Computed values

crystal	symmetry	functional	length of lattice vector a [Å]	lattice parameter b [Å]	unit-cell parameter c [Å]	theoretical density [g/cm3]	average distance from each atom to its closest neighbor [Å]	minimum distance from W to its nearest neighbors [Å]	experiment
BWO	#41	PBEsol	5.472	16.48	5.475	9.387	1.997	1.803	Bi2WO6 (Aea2): a = 5.461 Å (nanostructure, powder XRD, on the paper's own axes); Bi2WO6 (Pca21): density = 9.5 g/cm³